DFT results

Q: What does r²SCAN+D4 give for monoclinic As₂Te₃?
A: The magnetization M is 0.00 μ_B/atom.

Q: What does PBEsol against the same mixture give for Hf₇O₈N₄ (space group P1) (compare: mixture)?
A: The energy above the competing phase assemblage at the GGA-PBEsol level is 30 meV atom⁻¹.

Task: estimate the PET-OMat corrected by r²SCAN, by classical dynamics at 300 K result for Nd₂Si₂O₇ (space group C2/m) (temperature: 1200).
Answer: linear thermal expansion coefficient at room temperature from molecular dynamics with a DFT-corrected potential 1.8 ppm/K

Task: estimate the r²SCANh result for HfTiCoH₄ (space group R3m).
Answer: theoretical bandgap energy 0.64 eV

Q: What does PBEsol give for MgTiRh₆B (space group F4̄3m)?
A: The V/N is 13.3 Å³/atom.

Task: estimate the r²SCAN+rVV10 result for CuC₆N₂H₈Cl (space group C2/c).
Answer: density 1.93 g/cm^3, formation energy ΔE_cp relative to the most competing phases 190 meV atom⁻¹ and cohesive energy of the solid 4.59 eV per atom

Task: estimate the r²SCAN result for LaAl₂Si₂ (space group P3̄m1).
Answer: B_0 77 GPa

Q: What does a learned potential, on a structure that the potential relaxed and DFT didn't give for Ca3Ti4F22 (space group P1)?
A: The equilibrium volume V_0 from ML force field relaxation only (no DFT relaxation) is 14.94 Å³/atom, the MLFF formation energy E_form of the MLFF-optimised structure without DFT re-optimisation is -3.703 eV per atom and the energy relative to competing phases from a machine-learning potential, on a geometry optimized with the potential but not with DFT is 52 meV atom⁻¹.

Task: estimate the PBE+D3 result for O₄N₃H₉S₂ (space group P1).
Answer: ΔH_f -0.64 eV per atom

Q: What does r²SCAN give for LiInSiTe₄ (space group I4̄)?
A: The V/N is 32.6 Å³/atom.

Task: estimate the PBE result for PdGeF₈ (space group Imm2).
Answer: ΔH_f -1.70 eV per atom

Task: estimate the PBE result for vacancy-ordered double perovskite Rb₂SnI₆ (space group P4/mnc).
Answer: ΔH_f -0.88 eV per atom

Q: What does r²SCAN give for cubic CsSnBr₃ (space group Pm3̄m)?
A: The density is 4.13 g/cm^3, the formation energy ΔE_cp relative to the most competing phases is -4 meV atom⁻¹ and the cohesive energy of the solid is 2.94 eV per atom.

Task: estimate the r²SCAN+rVV10 result for Rb₂KAlP₂ (space group Ibam).
Answer: magnetization M 0.00 μ_B/atom

Task: estimate the PBE result for ErOs₃Si₂ (space group Imma).
Answer: density 13.60 g/cm^3 and electronic density of states at the Fermi level N(E_F) 0.96 per eV per atom

Q: What does r²SCAN give for LuCoNi2B2 (space group P6/mmm)?
A: The density is 9.75 g/cm^3, the formation energy ΔE_cp relative to the most competing phases is 17 meV atom⁻¹, the cohesive energy of the solid is 5.62 eV per atom and the electronic density of states at the Fermi level N(E_F) is 0.30 per eV per atom.

Q: What does DD-r²SCANH with spin-orbit coupling give for GaNbO₄ (space group C2/m)?
A: The theoretical bandgap energy is 6.10 eV.

Task: estimate the HSE06 result for AgCl (space group P3m1).
Answer: theoretical bandgap energy 0.92 eV
Measurements on AgCl (Fm-3m) find a band gap of 3.25 eV (0 K, indirect).

Q: What does r²SCAN+rVV10 give for Au₃InSe₄ (space group Ibam)?
A: The density is 8.02 g/cm^3, the formation energy ΔE_cp relative to the most competing phases is 47 meV atom⁻¹ and the cohesive energy of the solid is 3.33 eV per atom.

Task: estimate the r²SCAN+rVV10 result for BaGa₂SnSe₆ (space group P1).
Answer: theoretical bandgap energy 1.70 eV
Experimentally, BaGa2SnSe6 (trigonal, R3) has a band gap of 1.95 eV.

Task: estimate the r²SCAN result for La₄NiPtSb₄ (space group P2₁/m) (NSP calculation).
Answer: density 7.49 g/cm^3, cohesive energy of the solid 4.93 eV per atom and electronic density of states at the Fermi level N(E_F) 0.147 per eV per atom

Task: estimate the HSE06 result for Ag₃AsS₃ (space group R3c).
Answer: theoretical bandgap energy 1.90 eV
As measured, it has a band gap of 1.85 eV (proustite, powder, diffuse reflectance spectroscopy).

Q: What does PBE0 give for YAlO₃ perovskite?
A: The bandgap calculated with the PBE0 hybrid functional is 8.13 eV.

Q: What does r²SCAN+U give for Cs₂FeO₄ (space group Pnma) (remark: the magnetic order is undecided)?
A: The magnetization M is 0.00 μ_B/atom.